Computed values

PBE gives AgBiV4O12 (space group P-1) (+1.5% uniaxial strain along [010]) a lattice constant a of 5.675 Å, a b of 7.396 Å, a c lattice constant of 7.247 Å, a crystal density of 4.180 g/cm3, a mean nearest-neighbor separation of 1.796 Å and a minimum first-shell distance around V of 1.630 Å. PBEsol gives 4H-SiC (at 9 GPa) a lowest zone-center optical phonon frequency (negative if imaginary) of 188.0 1/cm and an average electronic part of the relative permittivity of 7.091. As measured, SiC (4H, P63mc) at ambient pressure has an electronic permittivity of 6.56 (in the basal plane). r2SCAN gives C3 Mo2 N1 Zr2 (space group R-3m) (remark: doubtful: it includes the strain energy of another functional's geometry) an E_form of -0.56 eV per atom. optB86b-vdW+U predicts that Fe2OSe (space group Cmmm) has a largest local magnetic moment (spin contribution) of 3.487 μ_B. PBEsol predicts that FeNbAs2Cl2 (space group P-6m2) (spins alternating (0001) planes) has a DOS within ~0.4 eV of E_F of 0.540 states/eV per atom and a largest local magnetic moment (spin contribution) of 0.346 μ_B. HSE06@PBE predicts that As1 S1 Se2 Tl3 (space group Cm) (+1.5% isotropic strain within the (001) plane) has a calculated min. direct gap of 0.752 eV. LDA gives Ge2 Si1 Sn1 (space group Cm) (R3m ordering, 25% unlike pairs) a DOS within ~0.4 eV of E_F of 0.047 states/eV per atom and a relative energy vs. the Cm ordering with 62% heteroatomic pairs of 17.62 meV per atom. PBE predicts that MgZnO2 (space group P3m1) (+0.8% biaxial strain in the (0001) plane) has a calculated min. direct gap of 1.710 eV. Measurements on MgZnO2 (alloy, P63mc) find a band gap of 4.5 eV (film). PET-OMat-S (machine-learned potential) predicts that Sn2GeSi5 (space group Pm) has an E_form of 0.09 eV per atom. r2SCAN gives La1 O3 Sc1 (space group I4/mcm) an E_form of -3.79 eV per atom. r2SCAN+rVV10 gives a nanosheet of Bi5 Sb1 Te9 (-1% equibiaxial in-plane strain) a m_e* of 0.11 m_e. PBE gives Mg3CuO4 (space group P2/m) an average nearest-neighbor distance at the 6-coordinate Cu site of 2.141 Å.